Calculated properties

We ran PBEsol on γ-TaNO (+1.6% uniaxial strain along [100]) (remark: doubtful) and found that its effective mass of electrons is 0.80 m0.

We ran SevenNet-l3i5 (machine-learned potential) on Ga3PAs2 (Imm2) (on the lattice of Ga3PSb2) (remark: without LO-TO splitting) and found that its highest phonon wavenumber at q = 0 (without LO–TO splitting) is 273 cm^-1.

We ran PET-OMat-S (machine-learned potential) on a 2D form of ZrTiSe₃Te and found that its E_f is -1.10 eV/atom.

When TiGeO4 (Cmmm) is calculated with PBE, the volume is 10.3 Å³ per atom.

We ran PBEsol on WN (P6₃mc, No. 186) and found that its crystallographic density Dx is 14.18 g/cm3, its nearest-neighbor distance averaged over all atoms is 1.991 Å, its lattice parameter a is 2.886 Å, its unit cell dimension c is 6.424 Å and its mean distance between the tungsten site and the 4 closest atoms is 2.047 Å. Experiment gives WN (phase not stated) a density of 15.94 g/cm³.

We ran LDA on Au5Sn (R32) (+0.8% biaxial strain in the (10-10) plane) and found that its volume is 17.5 Å³ per atom. In the lab, unstrained Au5Sn (R32) shows a volume of 17.88 Å³/atom (diffraction).

We ran PBE on Cs₃AuSe (P6₃/mmc, No. 194) (on the lattice of Cs3AuS) and found that its effective mass of electrons is 0.57 m0.

We ran PET-MAD-S 1.6 (machine-learned potential) on WMoN₂ (P6₃/mmc, No. 194) (-1.5% biaxial strain in the (0001) plane) and found that its E_strained − E_unstrained is 9.039 meV per atom and its average in-plane normal stress (+ tensile, − compressive) is -9.872 GPa.

When NaFeO₂ (C2/m, No. 12) (+2% biaxial strain in the (001) plane, other dimensions held) is calculated with PBEsol+U, the net magnetization is 0.00 μ_B/atom. In experiments on unstrained NaFeO2 (R-3m), the saturation moment per atom is 1.25 μB (in a saturating field, pulsed-field magnetization to 25 T).

When Mn4Al11 (P-1) is calculated with LDA, the net magnetization is 0.07 μ_B/atom.

We ran HSE06 on Pr₂O₃ (P6/mmm, No. 191) and found that its largest atomic spin magnetic moment is 1.898 Bohr magnetons.

We ran PBEsol on GaAlP2 (Pmc21) (-1.2% uniaxial strain along [001]) and found that its lattice parameter a is 3.859 Å, its lattice constant b is 6.677 Å, its unit cell dimension c is 6.256 Å, its crystallographic density Dx is 3.269 g/cm3, its nearest-neighbor distance averaged over all atoms is 2.354 Å and its minimum first-shell distance around P is 2.350 Å.

When Zr₂Ni₂ZnGe (Amm2, No. 38) is calculated with PBE, the volume is 15.4 Å³ per atom.

When Si₃C₂Ge (Cm, No. 8) (+0.75% biaxial strain in the (001) plane) is calculated with PET-MAD-S 1.6 (machine-learned potential), the volume is 13.3 Å³ per atom.

When B2 CoAl (Pm-3m) (-2% biaxial strain in the (001) plane) is calculated with EAM (force field), the lowest Γ-point phonon frequency excluding acoustic modes (imaginary reported as negative) is 241.1 cm^-1.

We ran PBEsol on kesterite Cu₂NiSnSe₄ (+0.5% biaxial strain in the (110) plane) and found that its lattice strain Δd/d0 of the (110) planes is -0.622 %.